At the r2SCAN level, Sr2HfPbO6 [P4/mmm] shows a mean electron mass of 0.24 electron masses.
According to r2SCAN, MoSi2-type Hf2Cu [I4/mmm] has a density of states within about 0.2 eV of the Fermi level of 0.462 states/eV per atom and a mean Fermi velocity of 3.999 10⁵ m/s.
At the r2SCAN level, SnPbSi [No. 156] (in the SnGeSi lattice) shows a mean distance to the nearest neighbour of 2.496 Å and a mean distance from the Pb site to its 4 nearest neighbours of 2.669 Å.
According to PBEsol, LiFeS2 [C2/m] (+3% biaxial strain in the (001) plane) has a lattice constant a of 6.010 Å, a lattice constant b of 3.484 Å, a lattice constant c of 5.449 Å, a density of 3.694 g/cm³, a mean distance to the nearest neighbour of 2.364 Å and a shortest distance from S to its first shell of neighbours of 2.295 Å.
At the r2SCAN+D3(BJ) level, orthorhombic WTe2 (+1% [010] uniaxial strain) shows a volume of 26.2 Å³ per atom.
At the PBE level, PbGe5 [No. 12] (ε = +3% along [100], all other strain components zero) (remark: doubtful) shows an energy relative to the unstrained cell of 6.545 meV/atom.
At the r2SCAN level, Cs2PbF6 [Fm-3m] (at 1 GPa) (remark: doubtful) shows a hole mass (harmonic mean over directions) of 5.217 m_e.
At the PBE+D3(BJ) level, PbMgSe2 [No. 187] shows an energy of formation of -0.60 eV per atom.
According to HSE06@PBE, KO4Cl [No. 88] has a calculated band gap of 7.63 eV. In experiments on KO4Cl (Pnma), the band gap is 6.0 eV (approximate value).
According to r2SCAN, In2Al4P3As3 [No. 8] has a hole mass (harmonic mean over directions) of 0.288 m_e.
At the r2SCAN level, AlGa3Sb3As [No. 8] shows a mean distance from the Sb site to its 4 nearest neighbours of 2.646 Å.
According to PBE+D4, Ga3Al2As5 [No. 160] has a mean electron mass of 0.06 electron masses.
At the MACE-MPA-0 (machine-learned potential) level, alpha-BiB3O6 shows a volume of 12.3 Å³ per atom. As measured, it has a volume of 11.13 Å³/atom (diffraction).
According to PBE, PbSnO3 [No. 99] (in the PbTiO3 lattice) (remark: doubtful: it relaxed to a cell whose proportions differ from the given one's by over 8%) has a calculated band gap of 1.09 eV. In experiments on unstrained PbSnO3 (Fd-3m), the band gap is 2.8 eV (powder, UV-vis diffuse reflectance).
According to r2SCAN, MgZnGe2O6 [No. 15] has a mean electron mass of 0.33 electron masses.
According to PBEsol, EuPbTi2O6 [No. 123] has a net moment of 0.68 μB per atom.